1. Lu6In2O [Fm-3m], lattice fixed to that of Y6In2O: vdW-DF2 DOS near EF (about ±0.2 eV) 0.999 states/eV per atom
2. cesium silver bismuth bromide (Cs2AgBiBr6) [Fm-3m], (001)-plane biaxial strain: +1.5%: PET-OMat-S (machine-learned potential) strain energy per atom 1.269 meV atom⁻¹, average in-plane stress (tensile positive) 0.365 GPa
3. AuBiIn [F-43m]: LDA (remark: without LO-TO splitting) highest phonon wavenumber at q = 0 (without LO–TO splitting) 112 cm-1
4. TaRu5Si4 [P4/mmm]: PBEsol+SOC (remark: doubtful) DOS near EF (about ±0.2 eV) 0.337 states/eV per atom
5. Fe2Co3Ge [P-3m1], -2% strain applied along the [0001] axis: HSE06 calculated band gap 0.00 eV
6. AgSnGaF6 [P3], (0001)-plane biaxial strain: -3%: r2SCAN a 5.424 Å, lattice parameter c 4.689 Å, density 5.703 g/cm3
7. Zr2GaP [R-3m]: LDA (remark: doubtful: it includes the strain energy of another functional's geometry) formation energy -1.01 eV/atom
8. cadmium metatantalate (CdTa2O6) [Imm2]: r2SCAN+D3(BJ) (remark: doubtful: it includes the strain energy of another functional's geometry) formation energy -2.71 eV/atom
9. MgCd2HgS4 [I-42m], -1% biaxial strain in the (001) plane: PBEsol (remark: doubtful) average high-frequency dielectric constant 6.311, directionally averaged long-wavelength refractive index 2.512
10. SrZnO2 [P3121]: r2SCAN average high-frequency dielectric constant 3.636, directionally averaged long-wavelength refractive index 1.907, optical birefringence (extraordinary minus ordinary) 0.006
11. MgZn3Se2Te2 [C2]: r2SCAN hole effective mass (harmonic mean over directions) 0.360 m0, ω_max(Γ) of the simulation cell 290.7 cm-1, excess enthalpy over a mechanical mixture of I-42d Zn2SeTe and I-42d Mg2SeTe 10.83 meV atom⁻¹
12. reidite-type hafnium silicate, +2.4% (110) biaxial strain, out-of-plane dimension fixed: HSE06 calculated minimum direct band gap 6.699 eV
13. Li2CdSnTeSe3 [Cm]: PBEsol polycrystalline transverse sound velocity 1.607 km s⁻¹, Debye temperature ΘD from the average sound velocity 179.0 K
14. Ga3AlAsP3 [Pmm2]: PET-OMat-S (machine-learned potential) atomic volume 21.5 Å³ per atom
15. In2Al2AsSb3 [P-4m2], lattice fixed to that of In2Al2PSb3: r2SCAN (remark: without LO-TO splitting) highest phonon wavenumber at q = 0 (without LO–TO splitting) 340 cm-1
16. Hf3Si2 [P4/mbm]: r2SCAN a 6.999 Å, lattice parameter c 3.661 Å, density 10.96 g/cm3, nearest-neighbor distance averaged over all atoms 2.621 Å, minimum first-shell coordination distance d_min of Si 2.448 Å, longest center-to-vertex distance in the Si coordination polyhedron 2.791 Å [measured: a = 7 Å (U3Si2 type), density = 10.92 g/cm³ (U3Si2 type)]
17. Cs2HgSnS4 [C2]: PBEsol (remark: doubtful: two programs disagree under PBEsol) hole effective mass (harmonic mean over directions) 1.874 m0
18. La3YO [Pm-3m], pressure: 0.5 GPa: AM05+SOC DOS near EF (about ±0.2 eV) 0.881 states/eV per atom
19. MgLa2YN [P4/mmm]: AM05 atomic volume 24.6 Å³ per atom
20. TaPt [Cmcm], -3% biaxial strain in the (010) plane: PBEsol calculated band gap 0.00 eV [measured: unstrained TaPt (phase not stated): band gap = 0 eV (a metal, no gap)]
21. KInO2 [R-3m], lattice fixed to that of KLuO2: PBEsol+D4 (remark: without LO-TO splitting) highest phonon wavenumber at q = 0 (without LO–TO splitting) 452 cm-1
22. L12 Ni3Ge, +1.6% strain applied along the [111] axis: HSE06 atomic volume 11.1 Å³ per atom
23. SnMo2CGe2 [I-4m2]: r2SCAN bulk modulus 93 GPa
24. BiSeBr [P63mc], +2.25% biaxial strain in the (0001) plane, other dimensions held: rVV10 (remark: without LO-TO splitting) highest phonon wavenumber at q = 0 (without LO–TO splitting) 169 cm-1 [measured: BiSeBr (Pnma): highest zone-centre phonon = 180 cm⁻¹ (film, Raman)]